DFT results

1. Pb₂HfNbO₆ (P4/mmm): PBEsol theoretical band gap 0.00 eV
2. Cs₂Cu₂Br₃Cl₃ (Fmm2): PET-OMAD-S (machine-learned potential) (remark: without LO-TO splitting) top optical phonon 364 cm⁻¹
3. spinel Si₃N₄: PBEsol energy relative to the I-43d structure -5.77 meV/atom
4. Ag₃Pd₃Sb₂ (I4̄m2): MACE-MPA-0 (machine-learned potential) (remark: without LO-TO splitting) top optical phonon 149 cm⁻¹
5. TiGeSi₄N₈ (F4̄3m): revPBE (remark: doubtful) hole mass (harmonic mean over directions) 1.229 m_e
6. Pb3ZrTi2O9 (P4mm), +1% uniaxial strain along [001], other dimensions held: PW91 mean electron mass 0.79 electron masses
7. half-Heusler LiMgP (F4̄3m), +0.5% uniaxial strain along [110]: r²SCAN energy relative to the unstrained cell 0.152 meV/atom, uniaxial stress, positive in tension 0.554 GPa
8. InVO₂S₂ (Cmmm): PBE density of states within about 0.2 eV of the Fermi level 0.316 states/eV per atom
9. MgCdGe₂O₆ (R3): LDA mean electron mass 0.27 electron masses
10. 2H-SiC (P63mc), -1.5% biaxial strain in the (10-10) plane: HSE06@PBE theoretical smallest direct gap 5.002 eV [lab value: unstrained SiC (cubic, F-43m): smallest direct gap = 6.0 eV (300 K)]
11. Zr₃Si₂O₁₀ (C2/m): PBEsol energy of formation -3.05 eV per atom
12. Mo₄InSe₈ (F4̄3m), +3% uniaxial strain along [110]: r²SCAN (remark: doubtful: the cells may differ in a second way, such as a distortion that only some of them made, so their differences needn't come from the stated change) largest spin moment on one atom 0.264 μB
13. K₂S₃ (Cmc2₁), +1.5% biaxial strain in the (001) plane: WC energy relative to the unstrained cell 1.522 meV/atom, mean in-plane stress, positive in tension 0.607 GPa
14. CuAlF4 (Cmmm), at 0.5 GPa: PBE+D3(BJ) lattice constant a 6.828 Å, lattice constant b 7.369 Å, lattice constant c 2.858 Å, density 3.846 g/cm³, mean distance to the nearest neighbour 1.874 Å, shortest distance from Cu to its first shell of neighbours 2.172 Å
15. SiSe₂ (P4₂/mnm): SCAN volume 21.9 Å³ per atom [lab value: SiSe2 (Ibam): volume = 28.28 Å³/atom (diffraction)]
16. MgCoIr3O8 (P63mc): PBE+U volume 11.8 Å³ per atom